First-principles data

In2Ga2Al3As7 in R3m by PET-OMat-S (machine-learned potential) → lowest optical phonon frequency at Γ (imaginary shown as negative) 30.10 1/cm, directionally averaged lattice thermal conductivity κ_L at 300 K 14.62 W m-1 K-1, lattice thermal conductivity perpendicular to the c axis at 300 K 17.78 W m-1 K-1, c-axis component of the lattice thermal conductivity tensor at 300 K 8.293 W m-1 K-1, average lattice thermal conductivity of the isotopically pure crystal at 300 K 14.69 W m-1 K-1
wurtzite CdSe in P63mc by LDA → formation energy -0.53 eV atom⁻¹ [experimental value: formation enthalpy = -145.62 kJ/mol]
Ta2Nb2CN in P3m1 by HSE06 → near-Fermi-level density of states (DOS, window half-width ≈ 0.2 eV) 0.314 states/eV per atom
Sc2InAl2N5 in R3m by SOGGA → CBM effective mass 0.44 m_0
SiO2 in Cc by r²SCAN+D4 → lowest optical phonon frequency at Γ (imaginary shown as negative) 48.62 1/cm, direction-averaged optical dielectric constant 2.176, directionally averaged long-wavelength refractive index 1.475 [experimental value: refractive index = 1.47 (tridymite, at 589 nm, average over directions); SiO2 (phase not stated): electronic permittivity = 2.3 (square of refractive index)]
RbBrF6 in R-3m by PBEsol (remark: without LO-TO splitting) → top zone-centre optical mode 556 1/cm [experimental value: RbBrF6 (R-3): highest zone-centre phonon = 564 cm⁻¹ (powder, Raman spectroscopy at room temperature)]
Pd9CdIn2 in P-3m1 by r2SCAN → mean atomic volume 16.0 Å³/atom
CoPt2Ni in P-1 by r2SCAN → net spin moment 0.85 μB per atom
Ga4AlAs3Sb2 in R3m, +1.2% equibiaxial strain in (10-10) by PBEsol → E_strained − E_unstrained 2.321 meV atom⁻¹, mean in-plane stress σ_∥ (positive = tensile) 1.342 GPa
Mo4InC2As in P-6m2 by PBEsol (remark: without LO-TO splitting) → top zone-centre optical mode 629 1/cm
Zr3Ga5 in Pmmm by PBEsol → mean atomic volume 17.6 Å³/atom
Rb2Cd2H4ClF in I4/mmm by rVV10 → near-Fermi-level density of states (DOS, window half-width ≈ 0.2 eV) 0.071 states/eV per atom, Voigt–Reuss–Hill shear modulus 19.20 GPa, polycrystalline Young's modulus (Hill) 49.36 GPa, elastic stiffness coefficient c11 100.6 GPa, elastic stiffness coefficient c12 11.74 GPa, elastic stiffness coefficient c13 16.66 GPa
GaNbO4 in F-43m by r²SCAN+D3(BJ) → mean atomic volume 24.9 Å³/atom [experimental value: GaNbO4 (C2): volume = 12.59 Å³/atom (diffraction)]
LiTlMoF6 in P312 by r2SCAN → lowest optical phonon frequency at Γ (imaginary shown as negative) -1148 1/cm
Li5PO in P4/mmm by PBEsol → hole conductivity effective mass (directional harmonic mean) 0.377 m_0
LiIr in P-6m2 by PBEsol → ρλ along the c-axis 878.9 10⁻¹⁶ Ω m²
Ta4Ni7Ir in C2/m by MACE-MPA-0 (machine-learned potential) → S-wave velocity of the polycrystalline material 2.496 km/s, Θ_D (elastic) 350.5 K
A-type Y2O3 by PBEsol → mean atomic volume 13.2 Å³/atom [experimental value: Y2O3 (Ia-3): volume = 14.87 Å³/atom (diffraction)]
Ti3MnFe2 in P4/mmm by LDA → net spin moment 0.01 μB per atom
V3Al in P4/mmm by r²SCAN-L → near-Fermi-level density of states (DOS, window half-width ≈ 0.2 eV) 0.774 states/eV per atom, average v_F 2.645 10⁵ m/s
CaRu2SiP in I4mm by PBEsol → elastic stiffness coefficient c33 178.8 GPa, elastic stiffness coefficient c44 75.15 GPa, direction-averaged Drude plasma frequency 3.974 eV, Drude plasma frequency for light polarized in the basal plane 3.832 eV, intraband plasma frequency ω_p (E ∥ c) 4.245 eV, ρ × λ (directional average) 13.82 10⁻¹⁶ Ω m²
Na2CaMgAs2 in P-4m2 by r2SCAN → formation energy -0.84 eV atom⁻¹
Sb4O4TeS in Cmmm by LDA → calculated E_g 0.00 eV
SrLa in P-6m2 by r2SCAN → ρλ figure of merit for basal-plane transport 29.00 10⁻¹⁶ Ω m², ρλ along the c-axis 12.55 10⁻¹⁶ Ω m²